When Cd$_{3}$STe$_{2}$ (Imm2) ((001) biaxial strain, ε = -2%) is calculated with DFT-HSE06, the longest Te–neighbour distance in the first coordination sphere is 2.826 angstrom and the out-of-plane strain ε$_{⊥}$ for the (001) orientation is 2.665 %.
We ran TASK on Mg4S2SeTe (I-42m) (remark: doubtful) and found that its m$_{h}$* (harmonic average over directions) is 1.097 mₑ.
When KRbMg2Sb2 (P4mm) is calculated with DD-r²SCANH, the theoretical energy gap is 2.26 eV.
When Pb$_{3}$Sn$_{2}$SeTe$_{4}$ (R3m) is calculated with DFT-r2SCAN, the theoretical energy gap is 0.39 eV.
We ran DFT-PBEsol on YAu$_{5}$ (F$\bar{4}$3m) and found that its theoretical energy gap is 0.00 eV.
We ran DFT-PBEsol on Ga$_{6}$PAs$_{4}$Sb (Pmm2) and found that its cell volume per atom is 23.1 Å^3/atom.
We ran DFT-HSE06 on CaPtWO$_{6}$ (P312) (lattice parameters set to SrPtWO$_{6}$ values) and found that its minimum optical phonon frequency ω$_{min}$ at the Γ point (imaginary modes negative) is 95.78 1/cm.
When Zr$_{3}$S$_{2}$Se$_{4}$ (P$\bar{3}$m1) ((0001) biaxial strain, ε = +1%) is calculated with SCAN+rVV10, the cell volume per atom is 25.2 Å^3/atom.
When Fe$_{2}$IrAl$_{3}$ (P4/mmm) is calculated with DFT-r2SCAN, the density of states N(E) averaged over approximately E$_{F}$ ± 0.4 eV is 0.611 states/eV per atom, the spin polarization P close to the Fermi level is -67.33 % and the highest spin moment of any atom is 0.739 Bohr magnetons.
We ran optB88-vdW on AgGaTe$_{2}$ (C2) and found that its cell volume per atom is 32.4 Å^3/atom. When AgGaTe2 (I-42d) is measured, the volume is 29.51 Å³/atom (diffraction).
We ran DFT-r2SCAN on ordered Mg$_{0.5}$Zn$_{0.5}$Ag (Fm$\bar{3}$m) and found that its cell volume per atom is 16.6 Å^3/atom. Measurements on Mg0.5Zn0.5Ag (Fm-3m) find a volume of 16.78 Å³/atom (diffraction).
When B19 TiNi (Pmma) is calculated with DFT-PBEsol (remark: doubtful: it relaxed to a cell whose proportions differ from the given one's by over 8%), the minimum optical phonon frequency ω$_{min}$ at the Γ point (imaginary modes negative) is 110.3 1/cm.